First-principles data

When Cr2N3Zr in #164 is calculated with PET-OMat-S (machine-learned potential) (remark: without LO-TO splitting), the highest-frequency Γ mode without LO–TO splitting is 566 cm-1. We ran MACE-MPA-0 (machine-learned potential) on Ge3Si in #186 ((0001)-plane biaxial strain: -2.4%) (remark: without LO-TO splitting) and found that its highest-frequency Γ mode without LO–TO splitting is 362 cm-1. When Ga3Mg2O8Sc in #166 is calculated with SevenNet-l3i5 (machine-learned potential) (remark: without LO-TO splitting), the highest-frequency Γ mode without LO–TO splitting is 639 cm-1. We ran DFT-PBEsol on CNZr2 in #123 (under biaxial strain of +3% in the (100) plane, other dimensions fixed) (remark: without LO-TO splitting) and found that its highest-frequency Γ mode without LO–TO splitting is 488 cm-1. When AlGaP2 in #115 (under biaxial strain of +1.5% in the (001) plane, other dimensions fixed) is calculated with MACE-MPA-0 (machine-learned potential) (remark: without LO-TO splitting), the highest-frequency Γ mode without LO–TO splitting is 423 cm-1. When PdPtSi in #119 is calculated with PET-OMat-S (machine-learned potential) (remark: doubtful; without LO-TO splitting), the highest-frequency Γ mode without LO–TO splitting is 309 cm-1. We ran PET-OMat-S (machine-learned potential) on Heusler AlRu2Ta in #225 (15 GPa) (remark: without LO-TO splitting) and found that its highest-frequency Γ mode without LO–TO splitting is 329 cm-1. We ran SevenNet-l3i5 (machine-learned potential) on Ti2NbCP2 in P3m1 (remark: without LO-TO splitting) and found that its highest-frequency Γ mode without LO–TO splitting is 570 cm-1. We ran DFT-r2SCAN on wurtzite GaN in P63mc (remark: without LO-TO splitting) and found that its highest-frequency Γ mode without LO–TO splitting is 697 cm-1. Measurements on it find a highest zone-centre phonon of 692 cm⁻¹ (300 K, inelastic x-ray scattering). We ran PET-OMat-S (machine-learned potential) on MoAl in Cmmm (+4.5% uniaxial strain along [100]) (remark: without LO-TO splitting) and found that its highest-frequency Γ mode without LO–TO splitting is 348 cm-1. When MoPt2W in #6 is calculated with PET-MAD-S 1.6 (machine-learned potential) (remark: without LO-TO splitting), the highest-frequency Γ mode without LO–TO splitting is 228 cm-1. When MoSiC2 in P3m1 (+1.5% uniaxial strain along [0001]) is calculated with DFT-PBEsol (remark: without LO-TO splitting), the highest-frequency Γ mode without LO–TO splitting is 778 cm-1. We ran MEAM (force field) on Co2FeMn in #35 (remark: without LO-TO splitting) and found that its highest-frequency Γ mode without LO–TO splitting is 297 cm-1. When Si5Sn in #156 (shear strain of +1.2% between the [0001] and [11-20] directions) is calculated with PET-MAD-S 1.6 (machine-learned potential) (remark: without LO-TO splitting), the highest-frequency Γ mode without LO–TO splitting is 494 cm-1. We ran DFT-PBE on AlAsPbSe in #123 (remark: without LO-TO splitting) and found that its highest-frequency Γ mode without LO–TO splitting is 176 cm-1. When AlGa3 in #139 (16 GPa) is calculated with DFT-PBE (remark: without LO-TO splitting), the highest-frequency Γ mode without LO–TO splitting is 280 cm-1. When cubic perovskite SrNbO3 in Pm-3m (-1.5% uniaxial strain along [110], other dimensions held) is calculated with DFT (LDA) (remark: without LO-TO splitting), the highest-frequency Γ mode without LO–TO splitting is 699 cm-1. We ran DFT-PBE on cubic Cl2Sr ((001)-plane biaxial strain: +1%) (remark: without LO-TO splitting) and found that its highest-frequency Γ mode without LO–TO splitting is 173 cm-1. When AlAs4In3 in #215 is calculated with PET-OMat-S (machine-learned potential) (remark: without LO-TO splitting), the highest-frequency Γ mode without LO–TO splitting is 311 cm-1. When Th2AsO2I in P4mm is calculated with MACE-MPA-0 (machine-learned potential) (remark: without LO-TO splitting), the highest-frequency Γ mode without LO–TO splitting is 448 cm-1. When MoNiSi in #216 (constrained to the TaNiSi lattice) is calculated with DFT-PBE (remark: without LO-TO splitting), the highest-frequency Γ mode without LO–TO splitting is 265 cm-1. We ran PET-OMAD-S (machine-learned potential) on an isolated sheet of SbScSe2Te (remark: without LO-TO splitting) and found that its highest-frequency Γ mode without LO–TO splitting is 256 cm-1. When Al8C3Si3 in #8 is calculated with PET-OMat-S (machine-learned potential) (remark: without LO-TO splitting), the highest-frequency Γ mode without LO–TO splitting is 761 cm-1. When MgTe5Zn4 in #160 is calculated with MACE-MPA-0+D3(BJ) (machine-learned potential) (remark: without LO-TO splitting), the highest-frequency Γ mode without LO–TO splitting is 273 cm-1.